How well do first-principles methods describe C8H8CdN4S2 (C2/c)?

### Volume
| source | value | notes |
|---|---|---|
| r²SCAN+rVV10 | 11.8 Å³/atom | calculated |
| experiment | 12.18 Å³/atom | 150 K, diffraction |